Relaxed structures from a DFT study of Mn on B's site in BN (F-43m)

They can include metastable forms and reference structures, such as a clean host or a free molecule. Learned potentials proposed many of the starting structures, and made any amorphous part.

A periodic cell (B63MnN64, charge -1, atomic moments summing to 4.4 μB), relaxed in r2SCAN with forces of up to 0.30 eV/Å left:
128
Lattice="-7.2194 0 7.2194 0 7.2194 7.2194 -7.2194 7.2194 0" pbc="T T T"
Mn -7.219 7.219 0.003
N -2.706 2.706 2.705
N -4.513 4.513 2.705
N -6.318 6.319 2.708
N -8.12 8.119 2.708
B -3.61 3.609 3.61
B -5.418 5.417 3.609
B -7.219 7.219 3.606
B -9.021 9.02 3.609
N -4.513 2.706 4.512
N -6.315 4.511 4.511
N -2.706 4.512 4.511
N -8.122 6.316 4.513
N -4.512 6.315 4.511
N -9.926 8.122 4.511
N -6.317 8.121 4.513
N -8.123 9.926 4.511
B -5.418 3.608 5.418
B -7.219 5.413 5.414
B -3.609 5.417 5.418
B -9.025 7.219 5.414
B -5.413 7.219 5.414
B -10.83 9.02 5.419
B -7.22 9.025 5.414
B -9.021 10.83 5.418
N -6.319 2.709 6.318
N -8.122 4.513 6.315
N -4.512 4.512 6.315
N -9.925 6.316 6.316
N -6.317 6.317 6.316
N -2.71 6.318 6.317
N -11.729 8.119 6.317
N -8.121 8.121 6.317
N -4.514 8.122 6.316
N -9.926 9.926 6.314
N -6.317 9.924 6.315
N -8.119 11.728 6.318
B -7.219 3.605 7.22
B -9.026 5.412 7.22
B -5.413 5.412 7.22
B -10.833 7.219 7.22
B -7.219 7.219 7.22
B -3.606 7.218 7.22
B -12.608 9.049 7.25
B -9.026 9.025 7.22
B -5.413 9.026 7.22
B -10.829 10.828 7.226
B -7.219 10.832 7.221
B -9.05 12.607 7.25
N -8.119 2.709 8.119
N -9.926 4.511 8.122
N -6.316 4.513 8.121
N -11.729 6.318 8.119
N -8.121 6.317 8.12
N -4.514 6.316 8.121
N -9.925 8.121 8.121
N -6.317 8.121 8.12
N -2.71 8.119 8.119
N -8.122 9.924 8.121
N -4.512 9.926 8.122
N -11.703 9.954 8.124
N -9.955 11.703 8.124
N -6.319 11.729 8.119
N -13.372 8.286 8.285
N -8.286 13.371 8.285
B -9.021 3.608 9.022
B -10.83 5.417 9.021
B -7.219 5.412 9.026
B -9.025 7.219 9.027
B -5.413 7.219 9.026
B -10.823 9.029 9.03
B -7.219 9.025 9.027
B -3.609 9.02 9.022
B -12.629 10.835 9.03
B -9.029 10.822 9.03
B -5.418 10.829 9.021
B -10.835 12.628 9.03
B -12.608 7.25 9.051
B -14.408 9.049 9.05
B -7.25 12.608 9.051
B -9.05 14.407 9.051
N -8.123 4.512 9.925
N -9.926 6.315 9.926
N -6.316 6.316 9.924
N -8.122 8.121 9.924
N -4.512 8.122 9.925
N -9.927 9.926 9.927
N -6.316 9.926 9.926
N -11.731 11.731 9.927
N -11.702 8.124 9.955
N -13.533 9.955 9.954
N -8.125 11.702 9.954
N -9.955 13.533 9.954
B -9.02 5.418 10.831
B -10.829 7.225 10.83
B -7.219 7.219 10.834
B -12.629 9.028 10.836
B -9.029 9.028 10.824
B -5.418 9.02 10.831
B -14.432 10.828 10.83
B -10.829 10.829 10.83
B -7.226 10.829 10.83
B -12.629 12.629 10.825
B -9.029 12.628 10.836
B -10.829 14.432 10.83
N -8.12 6.318 11.728
N -9.955 8.124 11.702
N -6.319 8.119 11.728
N -11.731 9.927 11.73
N -8.125 9.954 11.702
N -13.534 11.702 11.702
N -9.927 11.73 11.73
N -11.703 13.533 11.702
B -9.05 7.25 12.609
B -10.835 9.029 12.63
B -7.251 9.049 12.61
B -12.629 10.823 12.63
B -9.029 10.834 12.63
B -14.407 12.608 12.61
B -10.823 12.628 12.63
B -12.609 14.407 12.609
N -8.286 8.285 13.372
N -13.373 13.372 13.372
N -9.955 9.954 13.533
N -11.703 11.702 13.533
B -9.049 9.049 14.408
B -10.829 10.828 14.432
B -12.608 12.608 14.408

A periodic cell (B63MnN64, charge +1, atomic moments summing to 1 μB), relaxed in r2SCAN with forces of up to 0.19 eV/Å left:
128
Lattice="-7.2194 0 7.2194 0 7.2194 7.2194 -7.2194 7.2194 0" pbc="T T T"
B -3.609 3.609 0.004
Mn -7.219 7.219 0.021
B -1.853 0.003 1.85
B -3.617 1.81 1.81
B -5.413 3.606 1.809
B -1.806 3.612 1.809
B -3.602 5.409 1.81
B -5.365 7.216 1.85
N -2.708 2.708 2.707
N -4.512 4.511 2.706
N -6.318 6.316 2.704
N -8.12 8.121 2.705
B -3.611 0.005 3.612
B -5.413 1.808 3.606
B -1.806 1.809 3.614
B -7.22 3.608 3.611
B -3.61 3.609 3.611
B -9.027 5.414 3.619
B -5.413 5.409 3.614
B -1.806 5.41 3.606
B -7.219 7.219 3.615
B -3.608 7.213 3.612
B -5.412 9.024 3.619
B -7.218 10.83 3.611
N -4.512 2.707 4.51
N -6.317 4.51 4.509
N -2.707 4.511 4.51
N -8.121 6.317 4.511
N -4.514 6.314 4.51
N -9.925 8.124 4.509
N -6.317 8.121 4.51
N -8.121 9.927 4.509
B -5.373 0.002 5.373
B -3.602 1.809 5.41
B -9.027 3.617 5.415
B -5.413 3.613 5.41
B -1.806 3.605 5.41
B -10.817 5.412 5.414
B -7.218 5.414 5.416
B -3.617 5.409 5.409
B -9.022 7.221 5.415
B -5.416 7.217 5.415
B -1.847 7.215 5.373
B -7.22 9.023 5.415
B -3.621 9.026 5.414
B -5.412 10.821 5.415
N -6.317 2.706 6.315
N -8.121 4.511 6.316
N -4.514 4.511 6.312
N -9.923 6.317 6.316
N -6.318 6.316 6.315
N -2.713 6.315 6.314
N -11.726 8.122 6.314
N -8.12 8.121 6.315
N -4.516 8.121 6.316
N -9.925 9.927 6.312
N -6.318 9.927 6.316
N -8.121 11.732 6.315
B -5.37 1.847 7.214
B -7.219 3.614 7.22
B -3.609 3.609 7.213
B -12.588 5.371 7.22
B -9.022 5.414 7.222
B -5.417 5.414 7.218
B -1.849 5.372 7.214
B -10.819 7.219 7.22
B -7.219 7.218 7.22
B -3.62 7.218 7.22
B -9.022 9.023 7.218
B -5.417 9.024 7.222
B -1.851 9.067 7.22
B -7.22 10.824 7.22
N -8.12 2.706 8.121
N -9.925 4.51 8.123
N -6.317 4.511 8.12
N -11.725 6.315 8.121
N -8.121 6.316 8.12
N -4.515 6.316 8.121
N -9.923 8.121 8.121
N -6.318 8.122 8.12
N -2.714 8.122 8.121
N -11.711 9.944 8.124
N -8.122 9.926 8.12
N -4.514 9.927 8.123
N -9.947 11.713 8.124
N -6.318 11.733 8.121
N -13.407 8.22 8.221
N -8.251 13.436 8.221
B -5.412 3.618 9.026
B -7.22 5.415 9.024
B -3.623 5.412 9.028
B -9.021 7.217 9.024
B -5.417 7.221 9.024
B -10.816 9.026 9.027
B -7.219 9.023 9.024
B -9.027 10.819 9.026
B -14.435 9.055 9.055
B -7.223 12.602 9.055
N -8.121 4.51 9.926
N -9.924 6.313 9.926
N -6.317 6.316 9.926
N -11.709 8.124 9.945
N -8.121 8.121 9.926
N -4.514 8.124 9.926
N -13.535 9.938 9.938
N -9.925 9.926 9.927
N -6.317 9.927 9.926
N -11.733 11.73 9.927
N -8.123 11.719 9.938
N -9.949 13.533 9.944
B -5.412 5.413 10.822
B -7.219 7.219 10.824
B -9.026 9.025 10.822
B -10.829 10.829 10.83
N -8.121 6.315 11.73
N -9.945 8.124 11.714
N -6.318 8.123 11.73
N -11.733 9.927 11.73
N -8.123 9.936 11.721
N -13.535 11.721 11.721
N -9.925 11.73 11.73
N -11.713 13.533 11.714
B -7.223 9.051 12.606
B -14.435 12.606 12.606
N -8.242 8.214 13.44
N -13.416 13.442 13.44
N -9.946 9.942 13.533
N -11.712 11.714 13.533

A periodic cell (B63MnN64, charge +1, atomic moments summing to 2.8 μB), relaxed in r2SCAN with forces of up to 0.14 eV/Å left:
128
Lattice="-7.2194 0 7.2194 0 7.2194 7.2194 -7.2194 7.2194 0" pbc="T T T"
B -3.61 3.609 0.005
B -1.837 0.009 1.831
B -3.617 1.808 1.813
B -0.011 1.845 1.834
B -5.409 3.598 1.814
B -1.81 3.62 1.813
B -7.208 5.373 1.833
B -3.602 5.41 1.813
B -5.382 7.208 1.831
N -2.708 2.708 2.71
N -4.511 4.51 2.71
N -6.317 6.315 2.705
N -8.122 8.122 2.705
B -3.607 0.003 3.609
B -5.413 1.805 3.614
B -1.809 1.807 3.615
B -7.216 3.611 3.609
B -3.609 3.609 3.613
B -0.003 3.607 3.609
B -9.023 5.413 3.614
B -5.411 5.411 3.615
B -1.807 5.413 3.614
B -7.219 7.219 3.613
B -3.612 7.216 3.609
B -5.415 9.024 3.614
N -4.512 2.707 4.514
N -6.316 4.514 4.51
N -2.707 4.512 4.514
N -8.122 6.317 4.509
N -4.512 6.316 4.511
N -9.926 8.121 4.511
N -6.317 8.121 4.509
N -8.123 9.924 4.511
B -7.229 1.854 5.384
B -9.031 3.622 5.414
B -5.412 3.618 5.411
B -10.818 5.407 5.415
B -7.218 5.417 5.416
B -3.615 5.412 5.412
B -12.592 7.208 5.386
B -9.023 7.219 5.416
B -5.416 7.218 5.416
B -1.846 7.23 5.386
B -10.824 9.025 5.412
B -7.22 9.021 5.416
B -3.62 9.031 5.415
B -9.027 10.82 5.411
B -5.408 10.816 5.414
B -7.21 12.584 5.384
N -6.319 2.716 6.315
N -8.123 4.516 6.316
N -4.512 4.514 6.315
N -9.925 6.315 6.316
N -6.318 6.318 6.316
N -2.71 6.32 6.317
N -11.728 8.118 6.317
N -8.121 8.12 6.316
N -4.513 8.122 6.316
N -9.926 9.924 6.315
N -6.315 9.922 6.316
N -8.12 11.721 6.315
B -5.382 1.843 7.208
B -9.076 1.862 7.221
B -7.223 3.622 7.223
B -3.61 3.609 7.212
B -9.024 5.416 7.224
B -5.416 5.417 7.219
B -1.837 5.375 7.208
B -10.821 7.215 7.223
B -7.219 7.219 7.222
B -3.618 7.222 7.223
B -9.022 9.02 7.22
B -5.415 9.021 7.224
B -7.216 10.816 7.222
B -5.363 12.576 7.222
N -8.129 2.722 8.124
N -9.927 4.514 8.126
N -6.318 4.516 8.122
N -11.724 6.31 8.122
N -8.121 6.318 8.123
N -4.514 6.318 8.122
N -9.925 8.12 8.122
N -6.317 8.12 8.123
N -2.715 8.127 8.122
N -11.718 9.94 8.123
N -8.121 9.922 8.122
N -4.512 9.924 8.126
N -9.94 11.716 8.123
N -6.31 11.716 8.124
N -13.442 8.23 8.219
N -8.216 13.427 8.218
B -5.415 3.619 9.026
B -7.221 5.417 9.028
B -3.618 5.414 9.025
B -9.022 7.217 9.027
B -5.416 7.221 9.027
B -10.821 9.024 9.025
B -7.217 9.02 9.028
B -9.023 10.819 9.026
N -8.123 4.515 9.932
N -9.924 6.316 9.931
N -6.317 6.317 9.93
N -11.721 8.122 9.934
N -8.121 8.12 9.93
N -4.514 8.122 9.931
N -13.537 9.94 9.936
N -9.927 9.926 9.924
N -6.315 9.922 9.932
N -11.731 11.731 9.923
N -8.121 11.717 9.936
N -9.937 13.535 9.934
B -5.412 5.41 10.821
B -7.219 7.219 10.832
B -9.027 9.028 10.821
B -10.829 10.828 10.827
N -8.117 6.32 11.743
N -9.946 8.127 11.714
N -6.321 8.118 11.743
N -11.733 9.924 11.726
N -8.126 9.949 11.711
N -13.532 11.708 11.711
N -9.925 11.733 11.726
N -11.712 13.529 11.714
N -8.27 8.284 13.44
N -13.388 13.373 13.439
N -9.955 9.956 13.536
N -11.703 11.701 13.536
Mn -7.219 7.219 14.386

A periodic cell (B139MnN140, charge +2, atomic moments summing to 1.9 μB), relaxed in r2SCAN:
280
Lattice="0 -10.829 -7.2194 10.829 7.2194 0 7.2194 0 10.829" pbc="T T T"
N 2.724 -8.105 -6.315
N 1.005 -9.824 -6.214
N 9.825 -4.612 -6.216
B 3.626 -9.02 -5.41
B 1.809 -7.204 -5.41
B 5.415 -7.219 -5.415
B 7.204 -5.418 -5.41
B 8.972 -3.588 -5.362
B 10.809 -1.752 -5.362
N 2.724 -9.925 -4.495
N 0.904 -8.105 -4.495
N 4.515 -8.121 -4.511
N 2.709 -6.314 -4.511
N 6.315 -6.318 -4.51
N 4.512 -4.511 -4.512
N 8.105 -4.514 -4.496
N 6.314 -2.705 -4.51
N 9.923 -2.703 -4.506
B 1.809 -9.02 -3.594
B 3.611 -7.219 -3.608
B 7.22 -7.221 -3.608
B 1.804 -5.414 -3.609
B 5.412 -5.413 -3.608
B 9.02 -5.418 -3.594
B 3.611 -3.61 -3.611
B 7.205 -3.603 -3.594
B 10.828 -3.609 -3.594
B 5.414 -1.801 -3.608
B 9.013 -1.793 -3.593
B 10.822 0.015 -3.594
N 2.708 -8.121 -2.704
N 6.318 -8.122 -2.707
N 4.512 -6.318 -2.708
N 8.121 -6.317 -2.705
N 2.709 -4.515 -2.708
N 6.314 -4.51 -2.704
N 9.926 -4.512 -2.707
N 4.514 -2.708 -2.707
N 8.119 -2.704 -2.704
N 11.731 -2.707 -2.707
N 6.316 -0.901 -2.705
N 9.924 -0.899 -2.703
N 8.119 0.903 -2.706
N 11.731 0.907 -2.702
B 3.61 -9.025 -1.804
B 5.416 -7.218 -1.808
B 3.612 -5.418 -1.803
B 7.219 -5.41 -1.803
B 10.831 -5.415 -1.801
B 1.809 -3.626 -1.809
B 5.416 -3.61 -1.8
B 9.023 -3.606 -1.799
B 12.632 -3.612 -1.803
B 3.625 -1.809 -1.808
B 7.218 -1.802 -1.799
B 10.826 -1.803 -1.799
B 5.419 0.001 -1.806
B 9.02 0.002 -1.8
B 12.632 0.001 -1.8
B 7.216 1.801 -1.807
B 10.825 1.803 -1.802
N 1.004 -1.005 -1.004
N 4.511 -8.12 -0.904
N 8.124 -8.12 -0.905
N 2.707 -6.317 -0.901
N 6.318 -6.314 -0.906
N 9.928 -6.315 -0.904
N 4.515 -4.516 -0.901
N 8.123 -4.51 -0.903
N 11.731 -4.512 -0.904
N 2.724 -2.724 -0.904
N 6.317 -2.706 -0.9
N 9.926 -2.706 -0.902
N 13.532 -2.707 -0.906
N 4.513 -0.903 -0.902
N 8.12 -0.901 -0.9
N 11.73 -0.902 -0.902
N 6.316 0.902 -0.902
N 9.925 0.903 -0.901
N 8.118 2.704 -0.904
N 11.731 2.707 -0.901
N 9.923 4.506 -0.905
B 5.411 -9.02 -0.015
B 3.608 -7.218 0
B 7.226 -7.205 -0.014
B 5.419 -5.413 0
B 9.028 -5.409 -0.002
B 12.631 -5.417 -0.003
B 3.624 -3.624 0.007
B 7.221 -3.608 0.002
B 10.828 -3.608 0.001
B 14.424 -3.615 -0.015
B 1.857 -1.858 0.02
B 5.42 -1.807 0.004
B 9.023 -1.804 0.003
B 12.629 -1.805 0
Mn 0.003 0.001 0.002
B 3.625 -0.001 0
B 7.22 -0.001 0.002
B 10.826 -0.001 0.002
B 5.416 1.803 -0.003
B 9.021 1.799 0
B 12.634 1.8 0.004
B 7.204 3.594 -0.006
B 10.828 3.594 0.002
B 8.972 5.363 -0.02
N 6.315 -8.106 0.886
N 4.512 -6.315 0.902
N 8.125 -6.313 0.9
N 11.732 -6.316 0.9
N 2.71 -4.515 0.905
N 6.319 -4.513 0.904
N 9.928 -4.51 0.901
N 13.533 -4.514 0.899
N 4.516 -2.71 0.906
N 8.122 -2.707 0.903
N 11.731 -2.707 0.902
N 15.325 -2.705 0.886
N 2.713 -0.906 0.906
N 6.317 -0.903 0.904
N 9.926 -0.902 0.903
N 13.533 -0.901 0.901
N 4.512 0.902 0.903
N 8.121 0.902 0.903
N 11.73 0.902 0.903
N 6.313 2.703 0.902
N 9.925 2.706 0.904
N 8.105 4.496 0.905
N 11.734 4.506 0.906
B 7.24 -8.973 1.753
B 5.411 -7.204 1.801
B 9.036 -7.203 1.793
B 7.223 -5.409 1.803
B 10.831 -5.41 1.801
B 5.42 -3.612 1.808
B 9.025 -3.607 1.804
B 12.628 -3.61 1.802
B 16.192 -3.63 1.753
B 3.626 -1.817 1.817
B 7.222 -1.806 1.806
B 10.827 -1.804 1.805
B 14.422 -1.8 1.8
B 5.42 -0.004 1.807
B 9.024 -0.002 1.806
B 12.629 0.001 1.806
B 7.219 1.8 1.805
B 10.829 1.799 1.808
B 14.44 1.804 1.809
B 9.019 3.593 1.81
B 12.644 3.594 1.817
B 1.857 -0.02 1.858
B 10.849 5.363 1.857
N 6.216 -9.827 2.607
N 8.125 -8.116 2.704
N 6.317 -6.316 2.707
N 9.93 -6.313 2.705
N 4.514 -4.514 2.709
N 8.123 -4.512 2.707
N 11.732 -4.511 2.706
N 15.335 -4.515 2.703
N 6.319 -2.709 2.709
N 9.927 -2.707 2.707
N 13.535 -2.706 2.706
N 4.516 -0.905 2.711
N 8.122 -0.903 2.708
N 11.731 -0.902 2.707
N 15.325 -0.887 2.705
N 6.317 0.901 2.708
N 9.927 0.902 2.708
N 13.533 0.905 2.708
N 8.12 2.704 2.709
N 11.732 2.705 2.71
N 9.924 4.496 2.724
N 13.539 4.509 2.711
N 11.734 6.314 2.713
B 9.077 -8.972 3.59
B 7.22 -7.204 3.609
B 10.844 -7.204 3.603
B 5.413 -5.411 3.611
B 9.026 -5.409 3.606
B 12.632 -5.412 3.606
B 7.221 -3.609 3.609
B 10.828 -3.608 3.607
B 14.423 -3.608 3.609
B 5.42 -1.809 3.612
B 9.025 -1.805 3.607
B 12.628 -1.802 3.61
B 16.191 -1.753 3.63
B 3.625 -0.007 3.625
B 7.221 -0.003 3.609
B 10.829 -0.001 3.609
B 14.424 0.015 3.615
B 5.419 1.803 3.611
B 9.025 1.8 3.611
B 12.633 1.804 3.614
B 10.834 3.595 3.625
B 14.443 3.605 3.615
B 12.644 5.403 3.625
N 8.122 -6.317 4.512
N 11.736 -6.312 4.512
N 6.317 -4.514 4.512
N 9.927 -4.512 4.511
N 13.537 -4.511 4.512
N 4.513 -2.71 4.513
N 8.122 -2.708 4.512
N 11.731 -2.707 4.511
N 15.335 -2.703 4.515
N 6.318 -0.904 4.513
N 9.927 -0.902 4.512
N 13.534 -0.899 4.513
N 17.143 -0.897 4.515
N 4.517 0.902 4.517
N 8.122 0.901 4.512
N 11.732 0.902 4.512
N 15.338 0.905 4.514
N 9.927 2.704 4.515
N 13.536 2.707 4.513
N 11.733 4.51 4.515
N 13.538 6.314 4.514
B 7.217 -5.413 5.413
B 10.83 -5.41 5.413
B 5.412 -3.613 5.411
B 9.024 -3.61 5.41
B 12.629 -3.607 5.415
B 7.219 -1.808 5.409
B 10.83 -1.804 5.41
B 14.423 -1.793 5.425
B 5.417 -0.004 5.413
B 9.027 0 5.409
B 12.633 0.004 5.414
B 16.232 0.015 5.425
B 7.223 1.805 5.41
B 10.833 1.804 5.414
B 14.436 1.808 5.417
B 9.028 3.611 5.414
B 12.636 3.607 5.418
B 14.439 5.408 5.414
N 8.121 -4.517 6.313
N 6.315 -2.712 6.314
N 9.928 -2.709 6.314
N 8.123 -0.904 6.316
N 11.734 -0.902 6.314
N 15.338 -0.899 6.32
N 6.318 0.902 6.317
N 9.93 0.903 6.315
N 13.536 0.904 6.317
N 17.143 0.904 6.319
N 11.733 2.707 6.317
N 15.339 2.707 6.317
N 13.536 4.511 6.316
N 15.339 6.314 6.314
B 7.214 -3.625 7.205
B 9.029 -1.81 7.203
B 7.221 -0.001 7.204
B 10.844 0.005 7.205
B 14.434 0.005 7.224
B 9.036 1.815 7.204
B 12.637 1.807 7.217
B 16.237 1.805 7.22
B 10.834 3.614 7.214
B 14.434 3.605 7.215
B 16.233 5.402 7.204
N 8.124 -2.725 8.105
N 6.314 -0.906 8.116
N 9.943 -0.905 8.106
N 8.125 0.905 8.116
N 11.734 0.904 8.119
N 9.93 2.71 8.118
N 13.536 2.707 8.121
N 17.143 2.705 8.12
N 15.338 4.509 8.119
B 7.199 -1.858 8.972
B 9.076 0.019 8.973
B 10.844 1.815 9.013
B 12.634 3.61 9.018
B 16.232 3.594 9.014
B 14.423 5.404 9.012
N 9.932 0.905 9.924
N 11.734 2.709 9.924
N 13.534 4.51 9.924

A periodic cell (B139MnN140), relaxed in r2SCAN with forces of up to 0.12 eV/Å left:
280
Lattice="0 -10.829 -7.2194 10.829 7.2194 0 7.2194 0 10.829" pbc="T T T"
N 2.735 -8.095 -6.312
N 1.024 -9.806 -6.196
N 9.805 -4.633 -6.195
B 3.623 -9.018 -5.406
B 1.812 -7.207 -5.409
B 5.415 -7.22 -5.412
B 7.207 -5.421 -5.407
B 8.991 -3.626 -5.38
B 10.847 -1.771 -5.381
N 2.735 -9.922 -4.484
N 0.907 -8.094 -4.484
N 4.518 -8.119 -4.506
N 2.712 -6.312 -4.51
N 6.313 -6.321 -4.507
N 4.515 -4.511 -4.514
N 8.094 -4.517 -4.484
N 6.317 -2.706 -4.512
N 9.928 -2.708 -4.508
B 1.811 -9.017 -3.597
B 3.612 -7.216 -3.607
B 7.218 -7.223 -3.605
B 1.807 -5.414 -3.61
B 5.413 -5.414 -3.608
B 9.018 -5.421 -3.596
B 3.614 -3.611 -3.613
B 7.209 -3.61 -3.598
B 10.828 -3.609 -3.609
B 5.418 -1.804 -3.612
B 9.024 -1.804 -3.608
B 10.829 0.013 -3.598
N 2.71 -8.116 -2.702
N 6.317 -8.123 -2.704
N 4.513 -6.316 -2.706
N 8.118 -6.321 -2.701
N 2.712 -4.516 -2.711
N 6.312 -4.512 -2.702
N 9.925 -4.513 -2.704
N 4.519 -2.71 -2.711
N 8.12 -2.705 -2.704
N 11.73 -2.705 -2.706
N 6.319 -0.902 -2.707
N 9.924 -0.9 -2.704
N 8.121 0.902 -2.707
N 11.732 0.91 -2.701
B 3.609 -9.022 -1.804
B 5.414 -7.218 -1.806
B 3.612 -5.416 -1.805
B 7.218 -5.412 -1.803
B 10.828 -5.416 -1.803
B 1.812 -3.622 -1.812
B 5.416 -3.611 -1.803
B 9.023 -3.609 -1.804
B 12.631 -3.609 -1.806
B 3.624 -1.812 -1.812
B 7.22 -1.804 -1.803
B 10.827 -1.803 -1.804
B 5.416 0 -1.806
B 9.023 0.001 -1.803
B 12.633 0.004 -1.802
B 7.219 1.803 -1.805
B 10.828 1.808 -1.803
N 1.024 -1.023 -1.023
N 4.508 -8.117 -0.907
N 8.123 -8.121 -0.902
N 2.706 -6.314 -0.902
N 6.317 -6.311 -0.908
N 9.927 -6.317 -0.901
N 4.519 -4.518 -0.902
N 8.122 -4.51 -0.901
N 11.729 -4.512 -0.903
N 2.735 -2.735 -0.907
N 6.318 -2.707 -0.901
N 9.927 -2.707 -0.902
N 13.529 -2.706 -0.909
N 4.515 -0.904 -0.903
N 8.121 -0.902 -0.901
N 11.729 -0.9 -0.903
N 6.317 0.901 -0.902
N 9.925 0.904 -0.9
N 8.119 2.704 -0.903
N 11.732 2.707 -0.902
N 9.927 4.509 -0.901
B 5.408 -9.017 -0.012
B 3.606 -7.215 -0.002
B 7.219 -7.207 -0.011
B 5.417 -5.413 -0.001
B 9.025 -5.413 0.001
B 12.632 -5.415 -0.001
B 3.622 -3.621 -0.001
B 7.22 -3.609 0.001
B 10.829 -3.609 0
B 14.426 -3.608 -0.012
B 1.839 -1.838 -0.017
B 5.415 -1.806 0.002
B 9.024 -1.805 0
B 12.629 -1.803 -0.003
B 3.611 -0.001 0.001
B 7.219 0 0.001
B 10.827 0.001 0
B 5.413 1.802 0
B 9.022 1.804 0.001
B 12.633 1.807 0.001
B 7.207 3.597 0.001
B 10.829 3.61 0.001
B 8.991 5.38 0.018
Mn 10.828 7.218 0.004
N 6.313 -8.094 0.875
N 4.508 -6.31 0.9
N 8.124 -6.314 0.901
N 11.731 -6.317 0.902
N 2.708 -4.512 0.904
N 6.319 -4.511 0.903
N 9.927 -4.511 0.902
N 13.533 -4.513 0.9
N 4.515 -2.709 0.905
N 8.123 -2.707 0.903
N 11.73 -2.706 0.902
N 15.313 -2.702 0.875
N 2.711 -0.902 0.902
N 6.317 -0.903 0.903
N 9.925 -0.902 0.903
N 13.528 -0.897 0.898
N 4.513 0.902 0.904
N 8.121 0.901 0.904
N 11.728 0.905 0.902
N 6.311 2.7 0.904
N 9.925 2.706 0.904
N 8.094 4.484 0.908
N 11.73 4.51 0.902
B 7.202 -8.991 1.772
B 5.408 -7.206 1.798
B 9.025 -7.218 1.805
B 7.22 -5.414 1.804
B 10.831 -5.413 1.804
B 5.416 -3.61 1.806
B 9.025 -3.61 1.805
B 12.633 -3.609 1.803
B 16.21 -3.592 1.771
B 3.612 -1.805 1.806
B 7.22 -1.805 1.805
B 10.828 -1.804 1.804
B 14.425 -1.797 1.797
B 1.838 0.017 1.839
B 5.415 -0.002 1.807
B 9.024 -0.001 1.806
B 12.628 0.004 1.804
B 7.217 1.8 1.807
B 10.827 1.805 1.807
B 14.436 1.809 1.806
B 9.017 3.596 1.813
B 12.634 3.609 1.806
B 10.811 5.381 1.839
N 6.196 -9.805 2.587
N 8.121 -8.118 2.708
N 6.316 -6.314 2.706
N 9.93 -6.314 2.705
N 4.512 -4.51 2.708
N 8.122 -4.512 2.707
N 11.732 -4.51 2.706
N 15.339 -4.511 2.709
N 6.319 -2.708 2.708
N 9.927 -2.707 2.706
N 13.534 -2.705 2.705
N 4.516 -0.905 2.711
N 8.122 -0.904 2.708
N 11.73 -0.902 2.706
N 15.313 -0.874 2.702
N 6.316 0.9 2.709
N 9.926 0.901 2.709
N 13.529 0.909 2.707
N 8.118 2.7 2.712
N 11.73 2.706 2.71
N 9.921 4.484 2.736
N 13.536 4.513 2.708
N 11.73 6.318 2.711
B 9.058 -8.991 3.627
B 7.219 -7.219 3.61
B 10.841 -7.208 3.61
B 5.413 -5.413 3.609
B 9.026 -5.414 3.608
B 12.637 -5.413 3.609
B 7.22 -3.61 3.61
B 10.83 -3.61 3.607
B 14.438 -3.609 3.609
B 5.417 -1.806 3.611
B 9.025 -1.806 3.609
B 12.634 -1.803 3.608
B 16.209 -1.77 3.592
B 3.621 0 3.623
B 7.22 -0.002 3.611
B 10.829 0 3.61
B 14.427 0.013 3.609
B 5.418 1.804 3.614
B 9.023 1.8 3.614
B 12.632 1.808 3.61
B 10.827 3.598 3.623
B 14.437 3.61 3.61
B 12.634 5.414 3.612
N 8.123 -6.316 4.511
N 11.739 -6.31 4.512
N 6.317 -4.513 4.51
N 9.929 -4.513 4.51
N 13.536 -4.512 4.513
N 4.511 -2.708 4.511
N 8.123 -2.708 4.511
N 11.733 -2.708 4.509
N 15.339 -2.708 4.51
N 6.319 -0.904 4.514
N 9.927 -0.903 4.511
N 13.535 -0.9 4.512
N 17.146 -0.899 4.511
N 4.519 0.902 4.52
N 8.121 0.899 4.514
N 11.731 0.903 4.512
N 15.339 0.907 4.513
N 9.926 2.7 4.519
N 13.535 2.709 4.513
N 11.732 4.51 4.516
N 13.537 6.316 4.515
B 7.219 -5.417 5.412
B 10.833 -5.412 5.414
B 5.414 -3.61 5.413
B 9.026 -3.612 5.41
B 12.636 -3.608 5.414
B 7.22 -1.807 5.415
B 10.833 -1.806 5.409
B 14.439 -1.804 5.413
B 5.417 -0.001 5.418
B 9.026 -0.002 5.415
B 12.636 0.001 5.412
B 16.243 0.003 5.414
B 7.221 1.804 5.416
B 10.83 1.803 5.417
B 14.438 1.808 5.415
B 9.025 3.607 5.418
B 12.634 3.61 5.417
B 14.438 5.413 5.415
N 8.123 -4.519 6.309
N 6.316 -2.71 6.314
N 9.932 -2.711 6.309
N 8.124 -0.904 6.316
N 11.738 -0.903 6.31
N 15.342 -0.902 6.316
N 6.317 0.903 6.317
N 9.929 0.902 6.316
N 13.538 0.903 6.316
N 17.144 0.905 6.318
N 11.733 2.707 6.319
N 15.341 2.709 6.317
N 13.537 4.512 6.319
N 15.339 6.315 6.315
B 7.221 -3.622 7.207
B 9.032 -1.813 7.206
B 7.22 -0.001 7.22
B 10.842 -0.001 7.208
B 14.44 0 7.219
B 9.025 1.804 7.22
B 12.637 1.805 7.219
B 16.242 1.806 7.219
B 10.829 3.609 7.22
B 14.44 3.61 7.221
B 16.244 5.414 7.218
N 8.127 -2.735 8.094
N 6.318 -0.902 8.12
N 9.955 -0.908 8.095
N 8.121 0.901 8.12
N 11.736 0.903 8.12
N 9.927 2.707 8.123
N 13.538 2.708 8.122
N 17.144 2.706 8.12
N 15.342 4.514 8.123
B 7.238 -1.839 8.991
B 9.058 -0.018 8.991
B 10.831 1.804 9.024
B 12.634 3.609 9.023
B 16.243 3.608 9.024
B 14.437 5.415 9.024
N 9.93 0.901 9.928
N 11.733 2.708 9.925
N 13.534 4.511 9.925
